Simulation summary

compound	symmetry	functional	remark	magnetic moment per atom [μB/atom]	observed
Sn₂Pd₂TaSc	I4̄2d, #122	DFT-r2SCAN	-	0.00	-
MgRb₂SiS₄	I4̄2d, #122	r2SCAN+rVV10	-	0.00	-
U₅CN₃	P3m1, #156	DFT-r2SCAN	-	0.21	-
RhAu₂CuO₄	R3̄m, #166	DFT-r2SCAN	-	0.00	-
cubic perovskite thallium manganese trifluoride	-	r2SCAN+U	-	0.00	-
MoNbTi	P3m1, #156	DFT-r2SCAN	-	0.00	-
infinite-layer FeSrO₂	-	DFT-r2SCAN	-	0.00	-
WTeO₆	R32, #155	DFT-r2SCAN	-	0.00	-
B₄AsP₃	P3m1, #156	DFT-r2SCAN	-	0.00	-
SrTlIO₆	P6₃22, #182	DFT-r2SCAN	-	0.00	-
Ta₂NaO₄Cl₃	I4/mmm, #139	r2SCAN+rVV10	-	0.00	-
Ni₃Na₂Se₄	Immm, #71	DFT-r2SCAN	-	0.00	-
V₂Fe₂O₇	P1̄, #2	r2SCAN+U	-	0.00	-
YAuSn	P63mc	DFT-r2SCAN	-	0.00	-
PbPd₂La₂	P4/mbm, #127	r2SCAN+rVV10	-	0.00	-
Co₈N	Fm3̄m, #225	DFT-r2SCAN	-	1.49	-
CuNaTe	P4/nmm, #129	DFT-r2SCAN	-	0.00	-
Ag₃CsS₂	P3̄m1, #164	r2SCAN+rVV10	-	0.00	-
NiPr₂SiO₆	R3̄, #148	DFT-r2SCAN	4f moments left out	0.00	-
Zn₂SrN₂	P3̄m1, #164	r2SCANh	-	0.00	-
NaBiO2	P-3m1	DFT-r2SCAN	-	0.00	-
OsNb₂B₂	P4/mnc, #128	DFT-r2SCAN	-	0.00	-
aurous chloride	P4₂/ncm, #138	r2SCAN+D4	-	0.00	-
ZnIrB	Fdd2, #43	DFT-PBE	-	0.00	-
Al₂PdS₄	P2₁/c, #14	r2SCAN+rVV10	-	0.00	-
Ho2(BF4)3F3	C2	DFT-HSE06	4f moments left out	0.00	-
corundum-type divanadium trioxide	-	DFT-PBE	-	0.00	-
UAsTe	P4/nmm	DFT-PBE	-	0.80	UAsTe (I4/mmm): saturation moment per atom 0.43 μB (magnetization)
VTaMn₂O₆	Pc, #7	DFT-r2SCAN	-	0.00	-
TiTl₂Ge₃O₉	P6₃/m, #176	r2SCANh	-	0.00	-
alpha-tetraphosphorus tetrasulfide	-	r2SCAN+D4	-	0.00	-
RhNiF₈	P1̄, #2	r2SCAN+U	-	0.10	-